{"formula": "O3SbSr", "sg": "C2/m", "case": "keeping the SrBiO3 lattice", "xc": "r²SCAN", "onset energy of strong light absorption (abs. coeff. 10/μm) [eV]": 2.161, "optical reflectivity at a wavelength of 589 nm [%]": 27.75, "n(589 nm)": 3.195, "imaginary refractive index (589 nm)": 0.302, "n(193 nm)": 1.940, "imaginary refractive index (193 nm)": 1.170}
{"formula": "HfNb3O8", "sg": "R-3m", "case": "(0001) in-plane biaxial strain of +2%", "xc": "HSE", "average DOS within approximately ±0.4 eV of the Fermi level [states/eV per atom]": 0.379}
{"formula": "Co3Mn4Ni", "sg": "I4/mmm", "xc": "rVV10", "orbital contribution to the magnetic moment of the most magnetic element [μ_B]": 0.019, "Poisson's ratio (Voigt–Reuss–Hill average)": 0.276, "longitudinal sound velocity vl (polycrystalline) [km/s]": 6.289, "shear sound speed (polycrystalline) [km/s]": 3.499, "ΘD (elastic) [K]": 506.8}
{"formula": "Co3Ni5", "sg": "P4/mmm", "xc": "HSE12s", "net magnetization [μB/atom]": 1.30}
{"formula": "C2H6N10O2", "sg": "P-1", "case": "at 4 gigapascals", "xc": "r2SCAN+D3(BJ)", "remark": "without LO-TO splitting", "maximum zone-center phonon frequency (no LO-TO splitting) [cm^-1]": 3133}
{"formula": "L12 Rh3V", "case": "(001) in-plane biaxial strain of -1.6%", "measured": "unstrained Rh3V (Pm-3m): volume 13.55 Å³/atom (diffraction)", "xc": "PET-MAD-S 1.6 (machine-learned potential)", "cell volume per atom [A^3/atom]": 13.2}
{"formula": "AgIr5", "sg": "P4/mmm", "case": "keeping the Ir5Cu lattice", "xc": "PET-OMAD-S (machine-learned potential)", "G_VRH [GPa]": 212.8, "aggregate Young's modulus Y (VRH) [GPa]": 539.9, "second-order elastic constant C11 [GPa]": 698.3, "second-order elastic constant C12 [GPa]": 202.3, "second-order elastic constant C13 [GPa]": 279.5, "second-order elastic constant C33 [GPa]": 583.4}
{"formula": "AgAuO4Sr2", "sg": "C2/m", "xc": "LDA", "directionally averaged hole effective mass (harmonic mean) [m_0]": 0.711}